At the DFT-r2SCAN level, TbIrGa3 (Pnma, no. 62) shows a mean atomic volume of 18.6 Å^3/atom.
According to DFT-r2SCAN, MgTiRh (P4/nmm) has a mean atomic volume of 16.2 Å^3/atom.
At the r2SCAN+rVV10 level, Y2PI2 (R-3m, no. 166) shows a mean atomic volume of 30.5 Å^3/atom.
At the DFT-r2SCAN level, Na2MgGeTe4 (I-42m, no. 121) shows a mean atomic volume of 30.1 Å^3/atom.
At the r2SCANh level, Ba3InN (C2/m, no. 12) shows a mean atomic volume of 36.4 Å^3/atom.
At the DFT-r2SCAN level, Sc3Bi2S (P-3m1, no. 164) shows a mean atomic volume of 23.6 Å^3/atom.
At the DFT-r2SCAN level, NaAu2Al2 (P4/nmm, no. 129) shows a mean atomic volume of 20.1 Å^3/atom.
At the DFT-r2SCAN level, Bi15V16AsO64 (I-4m2, no. 119) shows a mean atomic volume of 14.2 Å^3/atom.
According to r2SCAN+rVV10, BaTe2 (I4/mcm, no. 140) has a mean atomic volume of 38.8 Å^3/atom.
According to DFT-r2SCAN, Pt3PbP (P4/nmm) has a mean atomic volume of 18.2 Å^3/atom.
At the HSEsol level, CaSiP2 (P4_12_12, no. 92) shows a mean atomic volume of 20.7 Å^3/atom.
According to DFT-r2SCAN, BaPtSn3 (I4mm, no. 107) has a mean atomic volume of 27.2 Å^3/atom.
According to r2SCAN+rVV10, trigonal FeGa2S4 has a mean atomic volume of 19.9 Å^3/atom. Experiment gives FeGa2S4 (P-3m1) a volume of 19.91 Å³/atom (diffraction).
At the DFT-r2SCAN level, Zn17RhW18N36 (C2/m, no. 12) shows a mean atomic volume of 9.9 Å^3/atom.
At the r2SCAN+rVV10 level, LiMnI4 (P2/m, no. 10) shows a mean atomic volume of 31.9 Å^3/atom.
At the DFT-r2SCAN level, BaAg4As2 (P4_2/mnm, no. 136) shows a mean atomic volume of 21.5 Å^3/atom.
At the r2SCAN+rVV10 level, BaNi (R-3m, no. 166) shows a mean atomic volume of 31.9 Å^3/atom.
At the DFT-r2SCAN level, Hf2Ta2Al3 (P6/mmm, no. 191) shows a mean atomic volume of 17.7 Å^3/atom.
According to r2SCAN+rVV10, BaS3 (P-42_1m, no. 113) has a mean atomic volume of 24.6 Å^3/atom. In the lab, BaS3 (P21212) shows a volume of 24.16 Å³/atom (diffraction).
According to DFT-HSE06, Ag2GaAlO4 (P-3m1, no. 164) has a mean atomic volume of 11.5 Å^3/atom.
According to DFT-r2SCAN, Sr-åkermanite (Sr2MgSi2O7) (P-421m) has a mean atomic volume of 13.8 Å^3/atom. Experimentally, it has a volume of 13.81 Å³/atom (293 K, diffraction).
At the r2SCANh level, Ba8Sr8ZrTi15O48 (I4mm, no. 107) shows a mean atomic volume of 12.5 Å^3/atom.
According to DFT-r2SCAN, ordered Hf0.5Zr2.5Si2 (P4/m, no. 83) has a mean atomic volume of 18.6 Å^3/atom.
At the DFT-r2SCAN level, TaSn (P2_13, no. 198) shows a mean atomic volume of 19.9 Å^3/atom.